Computed values

Pb3Te2Br2 [#12] by DFT-HSE06 -> computed smallest direct gap 1.556 eV
BiOF [#166], strained +4.5% in shear between [1-100] and [0001] by DFT (LDA) -> computed smallest direct gap 3.092 eV; vs observed: unstrained BiOF (P4/nmm): band gap = 3.64 eV (optical gap)